Simulation summary

Crystal  Symmetry  System  Functional  Result  measured
NaCO2  P21/c  +0.5% uniaxial strain along [010]  GGA-PBEsol  a 3.449 Å; b-axis lattice constant 5.290 Å; cell length c 10.42 Å; volumetric mass density 2.344 g/cm^3; mean distance to the closest neighbouring atom 1.533 Å; minimum first-shell distance around Na 2.336 Å  NaCO2 (P21/c): a = 3.479 Å (X-ray diffraction, on the paper's own axes)
MoSiC2  P3m1  -  PET-MAD-S 1.6 (machine-learned potential)  GH 83.38 GPa; VRH Young's modulus 221.5 GPa; single-crystal elastic constant C11 345.1 GPa; single-crystal elastic constant C12 126.3 GPa; single-crystal elastic constant C13 135.5 GPa; single-crystal elastic constant C33 471.6 GPa  -
antifluorite Mg2Sn  Fm-3m  on the lattice of Mg2Pb  GGA-PBEsol  incompressibility 37 GPa  unstrained Mg2Sn (Fm-3m): bulk modulus = 41.3 GPa (Voigt average from measured stiffnesses)
monoclinic NaLiMn2S4  Pm  -3% biaxial strain in the (001) plane  GGA-PBE  net magnetic moment μ 1.00 Bohr magnetons per atom  -
orthorhombic NaCdHBr2  Pmmm  on the lattice of NaZnHBr2  GGA-PBEsol  hole conductivity effective mass (directional harmonic mean) 0.716 m0  -
Tl3Cu5O4  C2  -  MACE-MPA-0 (machine-learned potential)  GH 3.77 GPa; VRH Young's modulus 10.86 GPa; polycrystalline Poisson's ratio ν (Hill average) 0.439; longitudinal sound velocity vl (polycrystalline) 2.180 km s⁻¹; transverse sound velocity vt of the polycrystalline aggregate 0.721 km s⁻¹; θD^el 91.60 K  -
monoclinic Ti2NbTa2C5  C2/m  +0.75% biaxial strain in the (100) plane  GGA-PBE  average volume per atom 11.0 Å³ per atom  -
orthorhombic Hf2TiTaSi4  Pmmm  at 12 GPa  MACE-MPA-0 (machine-learned potential)  average volume per atom 15.1 Å³ per atom  -
trigonal Ga5AlN6  P3m1  -1.5% biaxial strain in the (0001) plane  PET-OMat-S+D3(BJ) (machine-learned potential)  average volume per atom 11.1 Å³ per atom  -
monoclinic ZrGeSi4N8  Pm  -  GGA-PBE  hole conductivity effective mass (directional harmonic mean) 1.242 m0  -
tetragonal barium yttrium tantalate (Ba2YTaO6)  P4/mmm  +2% uniaxial strain along [110], other dimensions held  HSE06@PBE  theoretical energy band gap 4.33 eV  unstrained Ba2YTaO6 (Fm-3m): band gap = 4.6 eV (powder, diffuse reflectance)
rhombohedral silver tantalate (AgTaO3)  R-3c  -  GGA-PBEsol  hole conductivity effective mass (directional harmonic mean) 1.759 m0; GH 72.34 GPa; VRH Young's modulus 193.4 GPa; polycrystalline Poisson's ratio ν (Hill average) 0.337; longitudinal sound velocity vl (polycrystalline) 5.604 km s⁻¹; transverse sound velocity vt of the polycrystalline aggregate 2.780 km s⁻¹  -
Cd3Hg2Te5  R3m  -1% biaxial strain in the (100) plane  Stillinger-Weber (force field)  average volume per atom 33.5 Å³ per atom  -
In3AlPAs3  R3m  -  PBE+D3(BJ)  electron band mass 0.04 m0  -
orthorhombic Re2CuAl  Pmmm  -  GGA-PBEsol  volumetric mass density 13.88 g/cm^3; mean distance to the closest neighbouring atom 2.508 Å; a 2.686 Å; b-axis lattice constant 4.048 Å; cell length c 5.095 Å; ⟨dNN⟩ (Re site, 12-fold coordination) 2.701 Å  -
trigonal TiSiC2  P3m1  -  GGA-PBEsol  single-crystal elastic constant C33 331.5 GPa; single-crystal elastic constant C44 42.78 GPa; hole conductivity effective mass (directional harmonic mean) 1.621 m0  -